First-principles data

BaSr3S4 (I4/mmm)
functional: HSE06
computed min. direct gap: 3.34 eV

Ni2Al2O5 (C2/m)
functional: r2SCAN+U
computed min. direct gap: 3.82 eV

MgVICl3 (C2/m)
functional: r2SCAN+U
computed min. direct gap: 3.26 eV

InAlP2 (P-4m2)
functional: HSE06
computed min. direct gap: 2.49 eV
experimental value: Al0.5In0.5P (alloy, F-43m): smallest direct gap 2.69 eV (film, 5 K)

Cs3Au(N3)2 (P4/nbm)
functional: HSE06
computed min. direct gap: 3.50 eV

Ba2Zn3P2O2 (I4/mmm)
functional: r2SCAN+rVV10
computed min. direct gap: 0.77 eV

Al3AsP2 (Cmc2_1)
functional: HSE06
computed min. direct gap: 2.88 eV

Mg2SiSe4 (I-42m)
functional: HSEsol
computed min. direct gap: 3.89 eV
density ρ: 3.53 g/cm^3
energy above the convex hull of competing phases: 55 meV per atom

LiOsO4 (C2/m)
functional: r²SCAN
computed min. direct gap: 1.37 eV

CsScTiO4 (P2_1/m)
functional: r2SCAN+rVV10
computed min. direct gap: 3.52 eV

CaCuN (P4_2/mmc)
functional: r2SCANh
computed min. direct gap: 1.21 eV
density ρ: 4.30 g/cm^3
energy above the convex hull of competing phases: -74 meV per atom

BaLu2O4 (P2/c)
functional: r²SCAN
computed min. direct gap: 3.83 eV

RbScHf2O6 (P3m1)
functional: HSE06
computed min. direct gap: 5.33 eV

SrBiO2Br (P2_1/m)
functional: PBE
computed min. direct gap: 3.80 eV

thallium(I) hydroxide (TlOH) (P-3m1)
functional: HSE06
computed min. direct gap: 2.73 eV

KCu3Te2 (C2/m)
functional: HSE06
computed min. direct gap: 1.44 eV